First-principles data

Crystal  Space group  Case  Method  Remark  Result  lab value
Al₂MoNb₃C₂  P3m1  -  HSE12s  without LO-TO splitting  highest zone-center phonon 672 cm⁻¹  -
ReNb₂ZrS₈  P3m1  -  HSE06+D3(BJ)  -  density of states within about 0.4 eV of the Fermi level 0.404 states/eV per atom  -
Co₅V₄Nb  P4/mmm  in the NbV₄Rh₅ lattice  BEEF-vdW  -  density of states within about 0.2 eV of the Fermi level 1.507 states/eV per atom  -
N2Se3O  Cc  -  PBEsol+D3(BJ)  doubtful  electron effective mass 2.69 electron masses  -
ZnCuAs  P6₃mc  under biaxial strain of -3% in the (112̄0) plane  DFT (LDA)  -  calculated band gap 0.00 eV  -
TiGe  Cmmm  -  SCAN+rVV10  -  formation energy -0.58 eV per atom  -
MnSn₂Se₃S₃  Cm  under biaxial strain of +1.5% in the (001) plane  r2SCAN+rVV10  -  largest spin moment on one atom 3.390 μB  -
Zn₄Hg₃CdS₈  P3m1  -  DFT (LDA)  doubtful: the gap is so narrow that the bands may be crossed or inverted  calculated smallest direct gap 0.102 eV  -
RuWTi₂N₄  P6̄m2  -  DFT-HSE06  -  density of states within about 0.2 eV of the Fermi level 0.367 states/eV per atom  -
Sn₂CdSe₂Te  I4/mmm  -  PET-OMat-S (machine-learned potential)  -  lowest optical phonon at the zone centre (negative if imaginary) -46.64 cm⁻¹  -
Cs2NiGe2O6  C2221  -  PBE+U  -  magnetic moment 0.18 μB per atom  -
SnNi₂PtSc₄  R3̄m  -  DFT-HSE06  -  volume 18.0 Å³ per atom  -
In₂CuAg₂Co  P3m1  -  PET-OMat-S (machine-learned potential)  -  formation energy 0.15 eV per atom  -
Nd2Ni4AlSi3  P-4m2  -  DFT-r2SCAN  -  density of states within about 0.2 eV of the Fermi level 0.667 states/eV per atom; spin polarisation near the Fermi level 11.18 %; largest spin moment on one atom 2.764 μB  -
21H-silicon carbide  -  under biaxial strain of -2% in the (0001) plane  DFT-HSE06  -  volume 9.9 Å³ per atom  unstrained SiC (51-layer polytype, R3m): volume = 10.34 Å³/atom (diffraction)
ZnSn₃Cd₂O₆  P4mm  -  r2SCAN-L  doubtful: it includes the strain energy of another functional's geometry  formation energy -1.18 eV per atom  -
PbCs₂F₂Br₄  I4/mmm  -  DFT-r2SCAN  -  electron effective mass 0.56 electron masses  -
Co₆W₇  R3̄m  -  SOGGA  -  calculated band gap 0.00 eV  -
W3VTe8  P-6m2  -  rev-vdW-DF2  -  density 8.715 g/cm³; mean distance to the nearest neighbour 2.728 Å; lattice constant a 3.553 Å; lattice constant c 28.29 Å; mean distance from the Te site to its 3 nearest neighbours 2.728 Å  -
monoclinic arsenic tritelluride  -  -  HSE06+D3  -  volume 28.6 Å³ per atom  volume = 28.35 Å³/atom (300 K, diffraction)
NiHgF6  R-3  -  DFT-PBEsol  doubtful  hole mass (harmonic mean over directions) 3.672 m_e  -
GaNiMg  I4mm  -  PET-OMat-S (machine-learned potential)  -  volume 14.8 Å³ per atom  -
Ga₂TiMg  P4/mmm  -  PET-MAD-S 1.6 (machine-learned potential)  without LO-TO splitting  highest zone-center phonon 311 cm⁻¹  -
Cd₄Hg₂S₃Se₃  P3m1  under biaxial strain of +1.6% in the (0001) plane  evGW0@r2SCAN  -  calculated smallest direct gap 0.771 eV  -